orthorhombic Sn2Pb2GeSTe4 (space group Imm2)
functional: r²SCAN
density: 6.639 g/cm³
mean distance to the nearest neighbour: 2.894 Å
lattice constant a: 4.432 Å
lattice constant b: 22.08 Å
lattice constant c: 6.477 Å
mean distance from Ge to its nearest neighbour: 2.325 Å

tetragonal MnSn4Te5 (manganese tin telluride) (space group I4)
functional: HSE
remark: not the ground state
theoretical gap between filled and empty levels: 0.094 eV
largest spin moment on one atom: 4.620 μB

tetragonal AgAuSn2Sb2 (silver gold tin antimonide) (space group P-4m2)
functional: AM05
theoretical band gap: 0.00 eV

orthorhombic K3F2Br(100) (space group Immm), film 4.3 angstroms in thickness
functional: HSE
ionization energy: 6.13 eV

monoclinic CaGa4O7 (calcium gallium oxide) (space group C2/c), C replacing O (C_O) (site 2 of 4), doped with 3.57% carbon
functional: mBEEF
net spin moment of the cell: 2 μB
largest spin moment on one atom: 0.850 μB

orthorhombic Pd3Se2 (palladium selenide) (space group Cmcm)
functional: r²SCAN
volume: 17.2 Å³/atom

AlB2-type VB2 (space group P6/mmm), Ga replacing B (Ga_B), substituted fraction x = 1/16
functional: r²SCAN
density of states within about 0.4 eV of the Fermi level: 0.387 states/eV per atom

B2 VRu (space group Pm-3m), La replacing vanadium (La_V), substituted fraction x = 1/16
functional: HSE
substitution energy: 2.03 eV

orthorhombic Sn2Se3 (tin selenide) (space group Pnma), (001)-oriented surface, film 21.4 angstroms in thickness
functional: r²SCAN
mean distance to the nearest neighbour: 2.706 Å
distance between the film's outermost nuclei: 21.21 Å
shortest distance between two atoms: 2.662 Å

trigonal SrRu2O6 (strontium ruthenium oxide) (space group P-31m), Mn replacing Ru (Mn_Ru), substituted fraction x = 1/6
functional: HSE
remark: doubtful: the cells may be in different spin or electronic states, so their differences needn't come from the stated change
theoretical widest gap near the Fermi level: 1.442 eV
measured: undoped SrRu2O6 (P-31m): band gap = 0.4 eV (single crystal, 10 K, Ru L3 RIXS)

Pt2AgGa2 (space group P4/mbm), (100) surface, 7.4 Å film
functional: TASK
density of states within about 0.2 eV of the Fermi level: 0.277 states/eV per atom

cubic Li2ZnSi (lithium zinc silicide) (space group F-43m), (110)-oriented surface, film 8.5 angstroms in thickness
functional: HSE
remark: doubtful
work function: 3.03 eV

chalcopyrite CuAlSe2, Pd replacing Al (Pd_Al), substituted fraction x = 1/10
functional: HSEsol
remark: doubtful
net spin moment of the cell: 3 μB
largest spin moment on one atom: 0.852 μB

orthorhombic Cd3HgSe4 (cadmium mercury selenide) (space group Amm2)
functional: Stillinger-Weber (force field)
bulk modulus: 53 GPa

monoclinic Fe5W3B8 (iron tungsten boride) (space group C2)
functional: r²SCAN
density of states within about 0.4 eV of the Fermi level: 0.424 states/eV per atom
spin polarisation near the Fermi level: -16.39 %
largest spin moment on one atom: 2.405 μB
energy of mixing from WB and FeB in the I41/amd structure: 52.55 meV/atom

Cs2MgI4 (space group I4/mmm), (100) surface, 14.5 Å film
functional: HSE03
remark: doubtful: it includes the strain energy of another functional's geometry
surface energy: 0.10 J/m2